- CdCl2-type NiI$_{2}$ in R-3m: RPBE unit cell dimension a 4.036 Å, length of lattice vector c 25.526 Å [measured: a = 3.892 Å (CdCl2 type)]
- MgCr2O4 in Cmcm: DFT (r2SCAN) polycrystalline shear modulus G 106 GPa, tensile modulus (isotropic) 272 GPa, Poisson coefficient ν in the isotropic approximation 0.279, elastic stiffness c11 395 GPa, elastic stiffness c12 124 GPa, elastic stiffness c13 78.1 GPa
- CuMnO2 in C2/m: BLYP average volume per atom 12.4 Å3/atom [measured: volume 11.38 Å³/atom (diffraction)]
- In$_{4}$P$_{6}$S$_{18}$ in P2$_{1}$/c, on the r2SCAN+rVV10 structure: PBE0 calculated minimum direct band gap 3.31 eV
- CsCl-type CoTi: r2SCAN+rVV10 elastic stiffness c33 284 GPa, elastic stiffness c44 93.2 GPa, elastic stiffness c66 93.2 GPa [measured: C44 68 GPa (rectangular parallelepiped resonance)]
- LaB$_{4}$ in P4/mbm: hybrid DFT (HSE06) heat of formation -0.61 eV atom⁻¹
- In$_{5}$RhCe in P4/mmm: MS2 (remark: in its own antiferromagnetic order) net magnetization 0.00 Bohr magnetons per atom
- celestine (SrSO4) in Pnma: r2SCAN+D3 polycrystalline shear modulus G 21.6 GPa, tensile modulus (isotropic) 58.9 GPa, Poisson coefficient ν in the isotropic approximation 0.361, elastic stiffness c11 117 GPa, elastic stiffness c12 52.9 GPa, elastic stiffness c13 50.8 GPa [measured: shear modulus 21.4 GPa (celestite, isotropic polycrystalline average), Poisson's ratio 0.38 (celestite)]
- matlockite-type SrClF in P4/nmm: vdW-DF2 calculated minimum direct band gap 5.77 eV
- CrSb$_{2}$ in Pnnm: DFT (r2SCAN) average volume per atom 23.5 Å3/atom [measured: volume 22.59 Å³/atom (diffraction)]
- Ni$_{3}$Nb in Pmmn: vdW-DF-cx heat of formation -0.33 eV atom⁻¹ [measured: formation enthalpy -130 kJ/mol (give or take 0.049, by calorimetry)]
- KDP-type NH$_{6}$AsO$_{4}$: DFT (LDA) (remark: of the electrons alone, at long wavelengths) index of refraction 1.63, optical anisotropy Δn 0.0999 [measured: refractive index 1.5583 (at 1000 nm, in the basal plane)]